First-principles data

formula, space group, system, theory, remark, result, observed
WSiGe, P3₂12, +0.75% uniaxial strain along [0001], DFT (r2SCAN), without LO-TO splitting, highest phonon wavenumber at q = 0 (without LO–TO splitting) 353 cm-1, -
tavorite LiHFePO₅, -, spins ferromagnetic, DFT-PBEsol, -, net magnetic moment μ 0.56 μ_B/atom, -
In₄P₃Cl₃, Cm, -, DFT (LDA), -, calculated band gap 0.00 eV, -
L10 PdZn, -, +0.8% uniaxial strain along [001], DFT-PBE, -, lowest optical-branch frequency at the BZ center (negative for an imaginary mode) 144.8 cm-1, -
Ni₂GeNb, Pmmn, -, DFT-PBEsol, -, E_f -0.32 eV per atom, -
B1 LaAs, -, -, DFT-PBE, -, average volume per atom 29.9 Å3/atom, volume 29.09 Å³/atom (diffraction)
SnGeTe₄, Cmc2₁, -, DFT-PBE, -, density of states N(E) averaged over approximately E_F ± 0.4 eV 0.440 states/eV per atom, -
Hf4S7Se, R3m, -, DFT-PBE, doubtful, average ε_∞ 8.925; static refractive index n(0) averaged over directions 2.988, -
ZrTe2, -, "sheet, +6% biaxial strain in its plane", DFT-PBEsol, doubtful: the gap is so narrow that the bands may be crossed or inverted, calculated minimum direct band gap 0.410 eV, -
inverse spinel Mg₂SnO₄, Imma, -, DFT-PBE, doubtful, direction-averaged hole mass m_h (harmonic mean) 2.117 mₑ, -
anti-CdCl2-type Cs₂O, -, -, DFT-PBEsol, -, lowest optical-branch frequency at the BZ center (negative for an imaginary mode) 51.49 cm-1, -
cubic CaTiO₃, -, -, DFT (r2SCAN), -, average volume per atom 11.5 Å3/atom, CaTiO3 (Pnma): volume 11.18 Å³/atom (diffraction)
RbAgBr₂, P-3m1, -, HSE03, -, calculated band gap 3.29 eV, -
Na₃SI, Pm-3m, -, DFT-PBE, -, average volume per atom 30.2 Å3/atom, -
ZrTi₂N₃, I4/mmm, +1% biaxial strain in the (001) plane, DFT (r2SCAN), -, average volume per atom 10.7 Å3/atom, -
Mn₂Fe₃Co₇, Fmmm, -, PET-OMat-S (machine-learned potential), -, compression modulus 65 GPa, -
tetragonal Ta₅Si₃, -, +0.5% biaxial strain in the (001) plane, DFT-PBE, -, density of states N(E) averaged over approximately E_F ± 0.4 eV 0.355 states/eV per atom, -
Ba2FeAlO5, Imma, -, PBE+U, -, largest local spin magnetic moment μ_spin 4.220 Bohr magnetons, -
Sc₂In₃AlN₆, Pm, -, SevenNet-l3i5 (machine-learned potential), -, average volume per atom 11.9 Å3/atom, -
Nb₂WMo₃, Cmm2, -3% biaxial strain in the (001) plane, PW91, -, density of states N(E) averaged over approximately E_F ± 0.2 eV 0.535 states/eV per atom, -
Al₄PSb₃, Amm2, -, DFT-PBE, -, average volume per atom 27.7 Å3/atom, -
ZnAuAg₂, Pmm2, -, PET-OMat-S (machine-learned potential), -, Voigt–Reuss–Hill shear modulus 22.43 GPa; Hill-averaged Young's modulus 62.58 GPa; isotropic Poisson ratio (VRH) 0.395; longitudinal wave speed c_L in a polycrystal 3.340 km/s; polycrystalline shear wave velocity 1.391 km/s; Debye temperature from elastic constants 181.8 K, -
ZrSe₂, -, freestanding sheet, DFT-PBEsol, -, E_vac − E_CBM 5.20 eV, -
ZrGeSi₂O₈, P3m1, -, DFT-PBEsol, -, effective mass of electrons 0.71 mₑ, -
Ga-I, -, +3.6% biaxial strain in the (100) plane, DFT-PBEsol, -, density of states N(E) averaged over approximately E_F ± 0.2 eV 0.211 states/eV per atom; strain energy E_s 12.83 meV atom⁻¹; mean biaxial stress (tension positive) 2.557 GPa, -
Ir₂P, Fm-3m, -, DFT (r2SCAN), -, average volume per atom 14.3 Å3/atom, volume 14.19 Å³/atom (diffraction)
Ba₂TiSnO₆, Amm2, +0.8% uniaxial strain along [001], DFT-PBEsol, -, d_max from O to its first coordination shell 2.083 Å; strain averaged over the two transverse directions -0.142 %, -
KIn₂Cl₃, Immm, -, DFT (r2SCAN), doubtful, direction-averaged hole mass m_h (harmonic mean) 0.679 mₑ, -
Ge5Si3, P3m1, at 2 GPa, DFT-PBE, without LO-TO splitting, highest phonon wavenumber at q = 0 (without LO–TO splitting) 471 cm-1, -
Co₂HfV₂, I4/mmm, -, DFT-PBEsol, -, ρ_calc 9.395 g/cm³; mean nearest-neighbor separation 2.394 Å; a 3.797 Å; c-axis lattice parameter 9.766 Å; mean V-site bond distance (CN = 5) 2.294 Å, -
α-CsPbI3, Pm-3m, at 2 GPa, DFT-PBEsol, -, lowest optical-branch frequency at the BZ center (negative for an imaginary mode) -26.70 cm-1, -
In₃GaSe₃S, P3m1, -, PBE+D3(BJ), -, compression modulus 28 GPa, -